DFT results

Si2CGe (R3m, no. 160), +0.5% (0001) biaxial strain by GFN1-xTB (tight binding) -> density of states within about 0.2 eV of the Fermi level 0.110 states/eV per atom
t-hafnium dioxide by PBEsol -> energy of formation -3.63 eV/atom; vs experiment: HfO2 (monoclinic, P21/c): formation enthalpy = -1144.7 kJ/mol (298 K)
AlIn2As2Sb (Imm2, no. 44), +2.4% [001] uniaxial strain by optB88-vdW -> energy relative to the unstrained cell 2.496 meV/atom, uniaxial stress, positive in tension 1.165 GPa
TiMn2 (P63/mmc), +2% biaxial strain in the (0001) plane by r2SCAN -> volume 12.6 Å³/atom; vs experiment: unstrained TiMn2 (P63/mmc): volume = 13.38 Å³/atom (diffraction)
Ti6BSi2 (P-62m) by r2SCAN -> density of states within about 0.2 eV of the Fermi level 0.578 states/eV per atom
niobia (Pmmn, no. 59) by r2SCAN -> mean electron mass 0.68 m_e; vs experiment: Nb2O5 (phase not stated): electron mass = 3 m_e (density-of-states)
TiGe3O8 (Immm, no. 71) by SevenNet-l3i5 (machine-learned potential) -> volume 10.0 Å³/atom
HgMg3Se2Te2 (Pmmm, no. 47) by PBEsol -> energy of formation -0.72 eV/atom
ZnGeO3 (Cm) by PBE -> volume 11.4 Å³/atom
MgCoO2 (P3m1) by LDA -> volume 11.3 Å³/atom
germanium(IV) sulfide (Pa-3, no. 205) by HSE06 -> calculated band gap 0.00 eV; vs experiment: GeS2 (amorphous): optical gap = 3.07 eV (298 K, Tauc gap)
Ni3Pt3Mn2 (P6_3/mmc, no. 194) by PBE -> volume 13.4 Å³/atom